Calculations on LiBaP (space group P-6m2) with DFT (r2SCAN) yield a unit-cell parameter a of 4.416 Å and a c of 4.517 Å.

Calculations on Ag8SF6 (space group R-3, #148) with DFT (r2SCAN) yield a unit-cell parameter a of 9.144 Å and a c of 9.893 Å.

Calculations on a substitutional Rh impurity at the Sn site (Rh(Sn)) in rock salt SnSe (1 in 27) with DFT (r2SCAN) yield a unit-cell parameter a of 5.978 Å, a ⟨d⟩ from the doped site to its 6 NNs of 2.770 Å and a change in cell volume per atom of -1.264 %.

Calculations on a substitutional Y impurity at the Hf site (Y(Hf)) (site 1 of 2) in Hf3GeO8 (space group P2/m, #10) (1 in 6) with hybrid DFT (HSE06) yield a unit-cell parameter a of 4.735 Å, a unit cell dimension b of 3.200 Å, a c of 9.602 Å, a ⟨d⟩ from the doped site to its 6 NNs of 2.227 Å and a change in cell volume per atom of 3.104 %.

Calculations on a substitutional Sb impurity at the Sn site (Sb(Sn)) (next to 4 Si) in ordered Si0.5Ge0.25Sn0.25 (space group P1, #1) (1 in 8) with DFT (PBEsol) yield a unit-cell parameter a of 4.090 Å, a unit cell dimension b of 6.651 Å, a c of 7.612 Å, a ⟨d⟩ from the doped site to its 4 NNs of 2.568 Å and a change in cell volume per atom of -0.097 %.

With DFT (r2SCAN), we obtain for Hg2OS (space group I-42d, #122) a unit-cell parameter a of 5.559 Å, a c of 11.19 Å, a volumetric mass density of 8.630 g/cm3, a mean NN distance of 2.351 Å and a mean Hg–neighbor distance (4 nearest neighbors) of 2.420 Å.

With DFT (r2SCAN), we obtain for GaAl7N7As (space group Pm, #6) a unit-cell parameter a of 5.164 Å, a unit cell dimension b of 3.216 Å and a c of 11.24 Å.

Calculations on Sb substituting for Se (site 1 of 3) in Cd4Se3Te (space group Pc) (1 in 12) with DFT (r2SCAN) yield a unit-cell parameter a of 8.506 Å, a unit cell dimension b of 7.699 Å, a c of 8.485 Å, a ⟨d⟩ from the doped site to its 4 NNs of 2.770 Å and a change in cell volume per atom of 1.137 %.

Calculations on a substitutional Li impurity at the Cu site (Li(Cu)) in Sc3Cu (space group Pnma, #62) (1 in 8) with DFT (r2SCAN) yield a unit-cell parameter a of 6.257 Å, a unit cell dimension b of 8.826 Å, a c of 6.104 Å, a ⟨d⟩ from the doped site to its 8 NNs of 2.927 Å and a change in cell volume per atom of 0.794 %.

With DFT (PBEsol), we obtain for Gd6MoO12 (space group R-3) a unit-cell parameter a of 9.811 Å and a c of 9.412 Å.

With DFT (PBEsol), we obtain for Pd substituting for Fe in L10 NiFe (space group P4/mmm) (12.5% Pd) a unit-cell parameter a of 2.496 Å, a c of 3.547 Å, a ⟨d⟩ from the doped site to its 12 NNs of 2.530 Å and a change in cell volume per atom of 2.521 %.

Calculations on Ti5C4O (space group Immm, #71) with DFT (r2SCAN) yield a unit-cell parameter a of 3.056 Å, a unit cell dimension b of 4.304 Å, a c of 15.30 Å, a volumetric mass density of 5.007 g/cm3, a mean NN distance of 2.114 Å and a minimum interatomic distance of 2.065 Å.

Calculations on a substitutional Mn impurity at the Al site (Mn(Al)) (site 2 of 3) in Ga4Al3N7 (space group Cm, #8) (11.1% Mn) with hybrid DFT (HSE06) yield a unit-cell parameter a of 13.60 Å, a unit cell dimension b of 3.162 Å, a c of 7.697 Å, a ⟨d⟩ from the doped site to its 4 NNs of 1.970 Å and a change in cell volume per atom of 0.630 %.

With hybrid DFT (HSE06), we obtain for Sc2S2Se (space group Immm, #71) a unit-cell parameter a of 3.758 Å, a unit cell dimension b of 5.103 Å, a c of 11.89 Å, a volumetric mass density of 3.393 g/cm3, a mean NN distance of 2.584 Å and a minimum interatomic distance of 2.556 Å.

With DFT (r2SCAN), we obtain for a substitutional Bi impurity at the Mg site (Bi(Mg)) (site 1 of 3) in ordered Mg0.375Cd0.125Zn0.5S (space group P3m1, #156) (1 in 9) a unit-cell parameter a of 3.935 Å, a c of 25.99 Å, a ⟨d⟩ from the doped site to its 4 NNs of 2.786 Å and a change in cell volume per atom of 1.620 %.

With DFT (r2SCAN), we obtain for Nb5Ge (space group Cmmm, #65) a unit-cell parameter a of 4.433 Å, a unit cell dimension b of 13.61 Å, a c of 3.475 Å, a volumetric mass density of 8.509 g/cm3, a mean NN distance of 2.802 Å and a minimum interatomic distance of 2.787 Å.

Calculations on a substitutional Fe impurity at the Cu site (Fe(Cu)) (site 1 of 5) in Co3Ni2Cu5 (space group P3m1, #156) (20% Fe) with DFT (r2SCAN) yield a unit-cell parameter a of 2.493 Å, a c of 20.67 Å, a ⟨d⟩ from the doped site to its 12 NNs of 2.537 Å and a change in cell volume per atom of 0.675 %.

Calculations on Ca6ZnGa (space group I4/mmm, #139) with DFT (r2SCAN) yield a unit-cell parameter a of 5.296 Å and a c of 18.97 Å.

Calculations on a substitutional Se impurity at the S site (Se(S)) (site 2 of 2) in ScBi3S6 (space group R-3, #148) (1 in 24) with hybrid DFT (HSE06) yield a unit-cell parameter a of 11.96 Å, a c of 12.90 Å, a ⟨d⟩ from the doped site to its 4 NNs of 2.870 Å and a change in cell volume per atom of 0.635 %.

Calculations on Rb2CaZnF6 (space group Fm-3m, #225) with hybrid DFT (HSE06) yield a unit-cell parameter a of 8.602 Å.

Calculations on In substituting for Ag (site 3 of 3) in CaAg6Al6 (space group C2/m) (1 in 12) with DFT (r2SCAN) yield a unit-cell parameter a of 10.86 Å, a unit cell dimension b of 9.170 Å, a c of 5.374 Å, a ⟨d⟩ from the doped site to its 12 NNs of 3.002 Å and a change in cell volume per atom of 1.810 %.

With DFT (r2SCAN), we obtain for Nb4ZnSnC2 (space group P-6m2, #187) a unit-cell parameter a of 3.195 Å, a c of 13.75 Å, a volumetric mass density of 7.921 g/cm3, a mean NN distance of 2.367 Å and a minimum interatomic distance of 2.173 Å.

Measurements on EuGa2Al2 (I4/mmm) find a = 4.334, c = 10.957 Å (single crystal, 85 K, synchrotron single-crystal X-ray diffraction). Calculations on EuGa2Al2 (space group I4/mmm, #139) with DFT (PBEsol) yield a unit-cell parameter a of 4.221 Å and a c of 10.90 Å.

With DFT (r2SCAN), we obtain for a substitutional Zn impurity at the Al site (Zn(Al)) in Co3Al3Si4 (space group Im-3m, #229) (1 in 12) a unit-cell parameter a of 8.038 Å, a ⟨d⟩ from the doped site to its 4 NNs of 2.440 Å and a change in cell volume per atom of 0.038 %.

Calculations on a substitutional Nb impurity at the vanadium site (Nb(V)) in Ba2VS4 (space group P21/m, #11) (1 in 4) with DFT (r2SCAN) yield a unit-cell parameter a of 6.935 Å, a unit cell dimension b of 6.761 Å, a c of 8.950 Å, a ⟨d⟩ from the doped site to its 4 NNs of 2.271 Å and a change in cell volume per atom of 2.001 %.

Calculations on Ti3AlN2 MAX phase with DFT (r2SCAN) yield a unit-cell parameter a of 2.980 Å and a c of 18.48 Å.

Calculations on Ba3Hf2VO9 (space group P-3m1, #164) with DFT (r2SCAN) yield a unit-cell parameter a of 5.785 Å and a c of 7.107 Å.

Experimentally, GaTe (P63/mmc) has a = 4.06, c = 16.96 Å (GaS type). Calculations on hexagonal GaTe (space group P63/mmc) with r²SCAN+D3(BJ) yield a unit-cell parameter a of 4.069 Å and a c of 17.00 Å.

With DFT (r2SCAN), we obtain for a substitutional Pb impurity at the Ga site (Pb(Ga)) (12-fold site) in La3Ga3Al8 (space group Immm, #71) (1 in 9) a unit-cell parameter a of 4.495 Å, a unit cell dimension b of 10.23 Å, a c of 12.99 Å, a ⟨d⟩ from the doped site to its 12 NNs of 3.222 Å and a change in cell volume per atom of 1.544 %.

Calculations on GaAl2As3 (space group Pm, #6) with DFT (r2SCAN) yield a unit-cell parameter a of 6.946 Å, a unit cell dimension b of 4.015 Å, a c of 9.825 Å and a cell angle beta (conventional cell) of 90.04 °.

With DFT (r2SCAN), we obtain for Ag3Au (space group Pmmn, #59) a unit-cell parameter a of 4.779 Å, a unit cell dimension b of 5.802 Å, a c of 5.015 Å, a volumetric mass density of 12.43 g/cm3, a mean NN distance of 2.882 Å and a mean Au–neighbor distance (12 nearest neighbors) of 2.906 Å.

Calculations on Ge2Se3 (space group R-3m) with r²SCAN+rVV10 yield a unit-cell parameter a of 3.714 Å and a c of 27.80 Å.